DFT results

crystal, space group, case, method, remark, result, experimental value
HfZrMoZn, "P4mm, #99", -, r²SCAN, -, E_f -0.19 eV per atom, -
HfZr2MoN4, "P3m1, #156", -, HSE, -, volume 11.2 Å^3/atom, -
CdHg2Se3, "P3m1, #156", -, B3LYP, -, calculated minimum direct band gap 0.416 eV, -
Al5N2P2As, "R3m, #160", -, r²SCAN, -, unit cell dimension a 3.586 angstrom; c-axis lattice parameter 44.64 angstrom; crystallographic density D_x 3.004 g/cc; nearest-neighbor distance averaged over all atoms 2.115 angstrom, -
ordered Sn0.5Ge0.2Si0.3, "Imm2, #44", -1.6% (100) biaxial strain, r²SCAN, -, volume 27.2 Å^3/atom, -
TiAl3, "Pm-3m, #221", at 12 GPa, GW (G₀W₀@PBEsol), -, D(E) averaged from about 0.2 eV below to about 0.2 eV above E_F 0.571 states/eV per atom; Fermi-surface average of v_F 5.415 10⁵ m/s, -
Nb3Mo2WRu3Ni3, "P-1, #2", -, r²SCAN+rVV10, -, calculated energy band gap 0.00 eV, -
Ni2SiO4, "Fd-3m, #227", +0.8% (110) biaxial strain, Hartree-Fock, -, volume 9.6 Å^3/atom, "unstrained Ni2SiO4 (Fd-3m): volume 9.30 Å³/atom (296 K, diffraction)"
VNO, I41md, -, optB88-vdW, without LO-TO splitting, highest Γ-point phonon frequency 821 cm-1, -
LaPt2Mg2, "P4/mmm, #123", -, MACE-MPA-0 (machine-learned potential), -, lowest q = 0 optical phonon frequency ν_opt (minus sign if imaginary) 56.37 cm-1, -
K2PtF6, Fm-3m, -, vdW-DF2, -, E_f -2.45 eV per atom, "K2PtF6 (P-3m1): formation enthalpy -2055 kJ/mol (at 298 K, by solution calorimetry)"
Sc2Pt2BiSb, "P-4m2, #115", -, GGA-PBEsol, -, volume 21.6 Å^3/atom, -
SrPbAlNbO6, "F-43m, #216", -, GGA-PBEsol, -, mean electronic dielectric constant ε_∞ 5.752; directionally averaged lattice thermal conductivity κ_L at room temperature 3.936 W/m-K; mean κ_lat of the monoisotopic crystal at room temperature 3.940 W/m-K; zero-frequency electronic refractive index (directional average) 2.398; extraordinary minus ordinary refractive index 0.000, -
ScTaO4, "P21/c, #14", -, r²SCAN, -, electron effective mass 0.68 mₑ, -
W3VC4, Amm2, -, GGA-PBEsol, without LO-TO splitting, highest Γ-point phonon frequency 740 cm-1, -
ordered Sr0.5Ca0.5O2, "P2/c, #13", -, HSE, without LO-TO splitting, highest Γ-point phonon frequency 953 cm-1, -
Ti2ZrNi4Sb4, I-42m, +3% shear strain between [100] and [001], HSE, -, calculated energy band gap 0.93 eV, -
zinc-blende InSb, F-43m, at 1 GPa, PBEsol+SOC, -, calculated energy band gap 0.00 eV, "InSb (zincblende, F-43m) at ambient pressure: band gap 0.17 eV (300 K)"
Hf2N2Se, Immm, -, GGA-PBEsol, without LO-TO splitting, highest Γ-point phonon frequency 672 cm-1, -
MgCuO2, "P4/mmm, #123", -, PBEsol+DMFT, -, largest long-lived d-shell local moment in the paramagnetic state 0.290 Bohr magnetons; maximum short-time (τ = 0) d-shell moment 0.820 Bohr magnetons; quasiparticle mass renormalisation 2.544, -
Mg3YAu4, "P4/mmm, #123", -, r²SCAN, -, crystallographic density D_x 10.31 g/cc; nearest-neighbor distance averaged over all atoms 2.883 angstrom; unit cell dimension a 4.732 angstrom; c-axis lattice parameter 6.834 angstrom; average distance from the Au site to its 14 nearest neighbors 3.113 angstrom, -
SrMgGa3, "I-4m2, #119", -, r²SCAN, -, lowest q = 0 optical phonon frequency ν_opt (minus sign if imaginary) 91.86 cm-1, -
ZnHg7SSe7, "P3m1, #156", -, GGA-PBEsol, -, volume 27.6 Å^3/atom, -
MoAl, "Pmma, #51", -, RPA@r²SCAN, doubtful: it includes the strain energy of another functional's geometry, E_f -0.11 eV per atom, -